DFT results

Q: What does DFT-r2SCAN give for Ba₂Ag₂Zn₄GaPb in C2, #5?
A: The mean atomic volume is 24.0 Å³/atom.

Task: estimate the optB88-vdW result for RbHgBr₃ in Pm3̄m, #221.
Answer: νH 0.345, polycrystalline P-wave velocity 3.004 km s⁻¹, transverse acoustic velocity vT in polycrystalline form 1.461 km s⁻¹ and θD from elastic constants 149.7 K

Q: What does PET-OMat-S+D3(BJ) (machine-learned potential) give for Al₂WO₆ in P3̄1m, #162?
A: The K0 is 247 GPa.

Q: What does DFT-PBEsol give for Fe₃Co₂Ni₇ in C2, #5 (-2% equibiaxial strain in (001))?
A: The mean atomic volume is 10.3 Å³/atom.

Q: What does DFT-r2SCAN give for ordered Cd₀.₇₅Hg₀.₂₅S in Amm2, #38 (+0.75% equibiaxial strain in (010))?
A: The theoretical band-gap energy is 1.11 eV.

Task: estimate the DFT-PBEsol result for SrCu₂GeO₄ in P3₂21, #154.
Answer: average electron effective mass 0.49 m_e

Task: estimate the r²SCAN+rVV10 result for Bi₂GaSbTe₆ in Cm, #8 (remark: doubtful: the cells may differ in a second way, such as a distortion that only some of them made, so their differences needn't come from the stated change).
Answer: theoretical band-gap energy 0.40 eV

Q: What does MS1 give for copper germanium telluride (Cu₂GeTe₃) in Imm2, #44 (uniaxially strained by +0.5% along [001])?
A: The N(E) within ~0.2 eV of EF is 0.162 states/eV per atom.

Q: What does MACE-MPA-0 (machine-learned potential) give for Pt2NiAgAl6 in P3m1?
A: The Voigt–Reuss–Hill shear modulus is 60.59 GPa, the E_VRH is 157.4 GPa, the C11 is 201.8 GPa, the C12 is 88.51 GPa, the C13 is 87.48 GPa and the C33 is 248.7 GPa.

Q: What does PET-OMat-S (machine-learned potential) give for CoPd₂RuGe₈ in C2, #5?
A: The ΔHf is -0.18 eV/atom.

Task: estimate the DFT-PBEsol result for MoCo₂NiSi₅ in Cm, #8.
Answer: ΔHf -0.47 eV/atom

Task: estimate the r²SCAN+rVV10 result for Cu₂SnSe₂Te in Imm2, #44.
Answer: ΔHf -0.26 eV/atom

Task: estimate the MACE-MPA-0 (machine-learned potential) result for YbMn₂Ga₂ in I4/mmm, #139 (remark: not the ground state).
Answer: ΔHf -0.17 eV/atom

Q: What does DFT-r2SCAN give for RbCdInI4Br2 in C2 (+1.5% biaxial strain in the (001) plane, other dimensions held)?
A: The strain energy is 1.963 meV/atom and the ⟨σ∥⟩ (tension positive) is 0.545 GPa.

Q: What does DFT-r2SCAN give for YNiCu in Pmma, #51 (-1% equibiaxial strain in (100))?
A: The N(E) within ~0.2 eV of EF is 0.639 states/eV per atom, the strain energy is 1.097 meV/atom and the ⟨σ∥⟩ (tension positive) is -0.971 GPa.

Task: estimate the DFT-PBEsol result for W₃Se₄ in R3̄, #148.
Answer: mean atomic volume 20.7 Å³/atom

Q: What does DFT (LDA) give for Ni₂SnSb in P6̄m2, #187?
A: The N(E) within ~0.2 eV of EF is 0.508 states/eV per atom and the mean carrier speed at the Fermi energy is 6.386 10⁵ m/s.

Q: What does DFT-PBEsol give for MgMnO₂ in P2₁/m, #11 (strained +2.25% in shear between [100] and [010]) (remark: doubtful)?
A: The average electron effective mass is 1.82 m_e.

Q: What does MACE-MPA-0 (machine-learned potential) give for PtCu3Al in Imm2?
A: The Voigt–Reuss–Hill shear modulus is 54.43 GPa, the E_VRH is 145.6 GPa, the νH is 0.338, the polycrystalline P-wave velocity is 4.615 km s⁻¹, the transverse acoustic velocity vT in polycrystalline form is 2.285 km s⁻¹ and the θD from elastic constants is 323.5 K.

Task: estimate the rVV10 result for AgCuNiSn in Pmmm, #47 (using the AgCuPdSn cell parameters).
Answer: magnetization M 0.00 Bohr magnetons per atom

Task: estimate the LAK result for Ni₈N in Fm3̄m, #225 (uniaxially strained by +1.5% along [001]).
Answer: N(E) within ~0.2 eV of EF 0.987 states/eV per atom, spin polarization around the Fermi energy -72.78 % and maximum site-projected spin moment 0.851 μ_B

Task: estimate the DFT-HSE06 result for La₃BiSe₂ in P3̄m1, #164.
Answer: N(E) within ~0.2 eV of EF 0.365 states/eV per atom

Task: estimate the DFT (LDA) result for Co₂NiGe in P4/mmm, #123 (remark: doubtful: it relaxed to a cell whose proportions differ from the given one's by over 8%).
Answer: N(E) within ~0.2 eV of EF 1.342 states/eV per atom, mean carrier speed at the Fermi energy 1.865 10⁵ m/s and maximum site-projected spin moment 0.001 μ_B

Task: estimate the mBEEF result for α-Sr2VO4 in I4/mmm.
Answer: theoretical band-gap energy 0.00 eV
When Sr2VO4 (I4/mmm) is measured, the band gap is 0.2 eV (film, optical conductivity).